Calculated properties

We ran hybrid DFT (HSE06) on BiMg2O4 (Fd-3m) and found that its calculated energy band gap is 0.73 eV. When SrTiN$_{2}$ (P4/nmm) is calculated with G0W0 with spin-orbit coupling, the calculated energy band gap is 2.05 eV. When it is measured, the band gap is 1.63 eV (polycrystal, optical absorption edge). We ran hybrid DFT (HSE06) on MoN2 (P-6m2) and found that its calculated energy band gap is 1.25 eV. We ran hybrid DFT (HSE06) on Bi3AsTe6 (R3m) and found that its calculated energy band gap is 0.77 eV. We ran DFT (r2SCAN) on Cu$_{2}$HgGeSe$_{3}$S (Cm) and found that its calculated energy band gap is 0.00 eV. We ran DFT (r2SCAN) on Y$_{3}$Ge$_{7}$ (Cmmm) and found that its calculated energy band gap is 0.00 eV. We ran HSE06+D3 on AlSe (R-3m) and found that its calculated energy band gap is 1.64 eV. We ran DD-RSH-CAM with spin-orbit coupling on Ga$_{3}$AlO$_{6}$ (P-1) and found that its calculated energy band gap is 6.29 eV. When Al0.5Ga1.5O3 (alloy, monoclinic beta, C2/m) is measured, the band gap is 5.15 eV (film, XPS energy loss onset). We ran hybrid DFT (HSE06) on zinc-blende SiC and found that its calculated energy band gap is 2.22 eV. In the lab, it shows a band gap of 2.3 eV (3C, indirect). When Mg$_{2}$TeSe (P-4m2) is calculated with hybrid DFT (HSE06), the calculated energy band gap is 2.84 eV. We ran r²SCAN+U on LaCu2O4 (C2/c) and found that its calculated energy band gap is 0.43 eV. We ran hybrid DFT (HSE06) on Pb2MoO5 (C2/m) and found that its calculated energy band gap is 4.08 eV. When it is measured, the band gap is 4.25 eV (single crystal, optical absorption edge). When Sr$_{3}$Cu$_{2}$O$_{4}$Cl$_{2}$ (I4/mmm) is calculated with r²SCANh, the calculated energy band gap is 1.77 eV. We ran hybrid DFT (HSE06) on inverse spinel MgGa$_{2}$O$_{4}$ (Imma) and found that its calculated energy band gap is 4.55 eV. We ran hybrid DFT (HSE06) on NaZn(SO4)F (C2/c) and found that its calculated energy band gap is 6.77 eV. When SrTi$_{4}$O$_{9}$ (Pmmn) is calculated with hybrid DFT (HSE06), the calculated energy band gap is 4.61 eV. When Tb$_{2}$PdO$_{4}$ (Cmce) is calculated with hybrid DFT (HSE06) (remark: 4f levels left out), the calculated energy band gap is 1.87 eV. We ran DFT (r2SCAN) on Hf$_{3}$InO (Cmcm) and found that its calculated energy band gap is 0.00 eV. We ran hybrid DFT (HSE06) on In2WO6 (P42/mnm) and found that its calculated energy band gap is 3.12 eV. We ran DD-RSH-CAM with spin-orbit coupling on Cs$_{2}$Bi$_{2}$ZnS$_{5}$ (Pnma) and found that its calculated energy band gap is 2.15 eV. We ran DFT (r2SCAN) on ScZrPt$_{6}$ (P4/mmm) and found that its calculated energy band gap is 0.00 eV. When LiNbO3-type MgTiO3 (R3c) is calculated with DD-r²SCANH, the calculated energy band gap is 5.84 eV. In the lab, MgTiO3 (geikielite, R-3) shows a band gap of 3.7 eV. When Zn$_{3}$BeO$_{4}$ (I-42m) (start: HSE06) is calculated with G0W0 from HSE06 with spin-orbit coupling, the calculated energy band gap is 4.46 eV. When Sr$_{2}$Co(BO$_{3}$)$_{2}$ (C2/m) is calculated with DFT (r2SCAN), the calculated energy band gap is 1.74 eV. When Rh$_{2}$O$_{3}$(II) is calculated with DFT (r2SCAN), the calculated energy band gap is 0.98 eV. When Rh2O3 (I, R-3c) is measured, the band gap is 1.4 eV. We ran r²SCANh on Pb3Zn3(TeO6)(PO4)2 (P321) and found that its calculated energy band gap is 4.58 eV. In the lab, Pb3Zn3(TeO6)(PO4)2 (P321) shows a band gap of 4.9 eV (trigonal). We ran DFT (r2SCAN) on SrPd$_{4}$Ag$_{8}$ (I4/mmm) and found that its calculated energy band gap is 0.00 eV. When HfTiW$_{4}$ (F-43m) is calculated with DFT (r2SCAN), the calculated energy band gap is 0.00 eV. When BiAs$_{3}$Te$_{6}$ (R3m) is calculated with HSE06+D3 (remark: without spin-orbit coupling), the calculated energy band gap is 0.41 eV. We ran hybrid DFT (HSE06) on CuGa2AsSe2 (I-4m2) and found that its calculated energy band gap is 0.94 eV. When Cu$_{2}$CdSiTeS$_{3}$ (Pmn2$_{1}$) is calculated with hybrid DFT (HSE06), the calculated energy band gap is 1.72 eV. When LaScS$_{3}$ (Pnma) is calculated with G0W0 with spin-orbit coupling, the calculated energy band gap is 3.37 eV.